{"formula": "Al4Te3SeAt4", "sg": "P1", "xc": "r2SCAN+D3(BJ)", "formation energy [eV/atom]": -0.71}
{"formula": "CuSrSi", "sg": "#129", "xc": "MS-B86bl", "formation energy [eV/atom]": -0.26}
{"formula": "ordered Ba1.5Sr1.5Zn", "sg": "#71", "xc": "AM05", "remark": "doubtful: it includes the strain energy of another functional's geometry", "formation energy [eV/atom]": -0.05}
{"formula": "AgMg2GaO4", "sg": "I-42m", "xc": "rSCAN", "remark": "doubtful: it includes the strain energy of another functional's geometry", "formation energy [eV/atom]": -2.14}
{"formula": "α-quartz GeO2", "sg": "P3121", "xc": "r²SCAN", "formation energy [eV/atom]": -1.76, "experiment": "formation enthalpy -550 kJ/mol (298 K, thermochemical tables)"}
{"formula": "SnAu2Mn2Mg", "sg": "#44", "xc": "GGA-PBEsol", "remark": "not the ground state", "formation energy [eV/atom]": 0.06}
{"formula": "Ga3AlN3As", "sg": "#8", "xc": "LDA", "remark": "doubtful: it includes the strain energy of another functional's geometry", "formation energy [eV/atom]": -0.55}
{"formula": "Au2AsPO8", "sg": "C2", "xc": "SevenNet-0 (machine-learned potential)", "formation energy [eV/atom]": -1.04}
{"formula": "C2NbMo3", "sg": "P-3m1", "xc": "HSE", "formation energy [eV/atom]": -0.26}
{"formula": "CdCuAgGeSe2S2", "sg": "#5", "xc": "HSE", "formation energy [eV/atom]": -0.46}
{"formula": "AlReNb6", "sg": "#200", "xc": "WC", "remark": "doubtful: it includes the strain energy of another functional's geometry", "formation energy [eV/atom]": -0.20}
{"formula": "Ag2CdPt", "sg": "#99", "xc": "PBEsol+SOC", "remark": "doubtful: it includes the strain energy of another functional's geometry", "formation energy [eV/atom]": -0.07}